DFT results

- tetragonal Ba2NbSnSe6 [P4/mmm]: SevenNet-l3i5 (machine-learned potential) enthalpy of formation -1.05 eV/atom
- orthorhombic Ni2GeSi [Pmc2_1], (001) biaxial strain, ε = -2.4%: MACE-MPA-0 (machine-learned potential) volume per atom 12.6 Å^3/atom
- rhombohedral ErNbC2 [R-3m]: DFT-PBEsol net magnetic moment μ 0.69 Bohr magnetons per atom
- rhombohedral La2PbZrO6 [R-3]: DFT-PBE calculated bandgap energy 2.59 eV
- monoclinic In2BAlN4 [Cm]: DFT-PBE enthalpy of formation -0.21 eV/atom
- trigonal TiWTaC3 [P3m1], (0001) biaxial strain, ε = -1.5%: LDA (VWN) calculated bandgap energy 0.00 eV
- monoclinic HfVMo2 [P2/m]: PET-OMat-S (machine-learned potential) enthalpy of formation 0.04 eV/atom
- TiW6 [Fmmm]: GFN1-xTB (tight binding) volume per atom 16.7 Å^3/atom
- TiO2(B) [C2/m], +1.5% biaxial strain in the (001) plane: GFN1-xTB (tight binding) (remark: doubtful) mh* (harmonic average over directions) 3.705 m_e [observed: unstrained TiO2 (anatase, I41/amd): hole mass 0.8 m_e]
- orthorhombic Ba2YInSe5 [Cmc2_1], (001) biaxial strain, ε = +4.5%: PBE0@PBE calculated Eg^dir 2.346 eV [observed: unstrained Ba2YInSe5 (Cmc21): band gap 2.31 eV (powder, diffuse reflectance)]
- tetragonal SnSiGe2 [I-42d], ε_[001] = +2%, uniaxial: PET-MAD-S 1.6 (machine-learned potential) (remark: without LO-TO splitting) highest Γ-point phonon frequency 379 1/cm
- tetragonal ZnGeSn2N4 [I-4], ε_biax = -2.4% in the (001) plane, all other strains zero: DFT-PBEsol average nearest-neighbor distance ⟨dNN⟩ 1.965 Å, shortest center-to-vertex distance in the Sn coordination polyhedron 2.088 Å, longest Sn bond length in the first coordination shell 2.265 Å